DFT results

Na2ZrS3 (space group C2/m)
functional: HSE
computed band-gap energy: 2.7 eV

Ga5O7(OH) (space group P6_3mc)
functional: r²SCAN
B/G: 2.38
compressional wave velocity: 7.14 km/s
transverse sound velocity: 3.71 km/s
vm: 4.15 km/s
Debye characteristic temperature: 583 K
κ_min: 1.8 W m-1 K-1

MnFeCl5 (space group C2/c)
functional: r2SCAN+U+rVV10
avg. Bader charge (Mn): 1.49 e
avg. Bader charge (Fe): 1.61 e
avg. Bader charge (Cl): -0.62 e

ZnF2·2H2O (space group C2/m)
functional: r2SCAN+rVV10
effective mass of holes at an angle of 26° to [101]: 1.7 mₑ
b-axis hole effective mass: 2.4 mₑ
effective mass of holes at an angle of 12° to [10−1]: 7.3 mₑ

Na2AgAs (space group Cmcm)
functional: r²SCAN
mean atomic volume: 23 Å3/atom
experiment: Na2AgAs (C2221): volume = 22.60 Å³/atom (diffraction)

Y3Ag4Ge4 (space group Immm)
functional: r²SCAN
heat of formation: -0.6 eV/atom

Ti4VRu5 (space group P4/mmm)
functional: r²SCAN
shortest V–Ru bond length: 2.62 Å
shortest Ti–Ru bond length: 2.64 Å

Rb2Hg2Te2S (space group C2/m)
functional: r2SCAN+rVV10
electron density-of-states effective mass: 0.64 mₑ
Nc at 300 K: 1.3e+19 cm^-3
energy separation between the two lowest conduction bands: 1.56 eV
hole eff. mass: 0.71 mₑ
hole DOS mass mdh: 1.5 mₑ
effective density of states in the valence band at 300 K: 4.4e+19 cm^-3

AgPSe3 (space group C2/m)
functional: GW (G0W0 from r2SCAN)
computed band-gap energy: 1.6 eV

YCoP (space group P6_3/mmc)
functional: r²SCAN
m(Co): 0.70 Bohr magnetons

C8H6EuNO8 (space group P-1)
functional: r2SCAN+rVV10
shortest H–O bond length: 0.98 Å
shortest H–C bond length: 1.08 Å
shortest C–O bond length: 1.25 Å
shortest N–O bond length: 1.32 Å
NN C–C separation: 1.37 Å
shortest Eu–O bond length: 2.32 Å

Cu3VTe3S (space group R3m)
functional: r²SCAN
K0: 38 GPa